Computed values

- SnSi₅Ge₆ (Pmm2): PET-OMat-S (machine-learned potential) Debye temperature from elastic wave velocities 388.2 K
- Mg₂HgSeTe₂ (P3m1): WC Debye temperature from elastic wave velocities 164.4 K
- Heusler Co2MnGa (Fm-3m): PBEsol Debye temperature from elastic wave velocities 483.7 K [lab value: Debye temperature 360 K (L21 full Heusler, single crystal, calorimetric, specific heat)]
- SnC₃ (P4̄m2): BLYP Debye temperature from elastic wave velocities 600.5 K
- YScIn2N4 (Pmm2): PBE Debye temperature from elastic wave velocities 516.4 K
- Ga3PAsSb (Cm): PET-OMat-S (machine-learned potential) Debye temperature from elastic wave velocities 313.9 K
- BaAlGe (P-6m2): PBEsol+D3(BJ) Debye temperature from elastic wave velocities 312.6 K
- ordered Hg₀.₂₅Mg₀.₇₅S₀.₇₅Se₀.₂₅ (P3m1): PBEsol Debye temperature from elastic wave velocities 236.5 K
- ScN (P6₃/mmc), relaxed from the NiAs structure type: PBEsol Debye temperature from elastic wave velocities 806.4 K [lab value: ScN (Fm-3m): Debye temperature 721 K]
- rock-salt AlAs (Fm-3m): GFN1-xTB (tight binding) Debye temperature from elastic wave velocities 353.3 K [lab value: AlAs (cubic, F-43m): Debye temperature 417 K (300 K)]
- Li2Ag (P6/mmm): PBEsol Debye temperature from elastic wave velocities 251.0 K
- WZ InAs: r2SCAN Debye temperature from elastic wave velocities 247.4 K [lab value: InAs (F-43m): Debye temperature 249 K (bulk value)]
- CdZn₂STe₂ (Cm): PBEsol Debye temperature from elastic wave velocities 222.6 K
- ZrTaC₂ (P4/mmm): PBE Debye temperature from elastic wave velocities 635.4 K
- Al₃As₂Sb (Imm2): PET-OMAD-S (machine-learned potential) Debye temperature from elastic wave velocities 334.6 K
- ordered Sn₀.₅Si₀.₅O₂ (C222₁): PBE Debye temperature from elastic wave velocities 284.7 K
- MoTiN₂ (P4/mmm): PBEsol Debye temperature from elastic wave velocities 670.8 K
- In₃Al₂GaN₃As₃ (Cm): PET-MAD-S 1.6 (machine-learned potential) Debye temperature from elastic wave velocities 353.6 K
- HfGeO₄ (I4̄m2): LDA Debye temperature from elastic wave velocities 427.4 K
- HfTaC2 (P-4m2): PBEsol Debye temperature from elastic wave velocities 346.9 K
- LiSbS₂ (R3̄m): PBE+D3 Debye temperature from elastic wave velocities 338.7 K
- KTlI2 (P-3m1): PBE Debye temperature from elastic wave velocities 101.3 K
- alpha-Fe, initial structure: Fmmm: PET-OMat-S (machine-learned potential) Debye temperature from elastic wave velocities 464.4 K [lab value: Debye temperature 467 K (α, bulk)]
- CsRbMnCl₄ (I4mm), FM spin arrangement: PBE Debye temperature from elastic wave velocities 169.1 K
- MoRuN2 (P-3m1): MACE-MPA-0 (machine-learned potential) Debye temperature from elastic wave velocities 539.5 K
- CsKI2 (P-3m1): PBE Debye temperature from elastic wave velocities 101.9 K
- In₂GaPAs₂ (Cm): MACE-MPA-0 (machine-learned potential) Debye temperature from elastic wave velocities 254.6 K
- wurtzite CdSe: PBEsol Debye temperature from elastic wave velocities 180.7 K [lab value: Debye temperature 180 K]
- CSi₅ (P3m1): LDA Debye temperature from elastic wave velocities 647.9 K
- GaAlAs2 (P3m1): PBE Debye temperature from elastic wave velocities 346.6 K
- wurtzite GaN (P63mc): PBEsol Debye temperature from elastic wave velocities 618.6 K [lab value: Debye temperature 600 K (298 K)]
- TaW₂ (I4/mmm): PBE Debye temperature from elastic wave velocities 333.7 K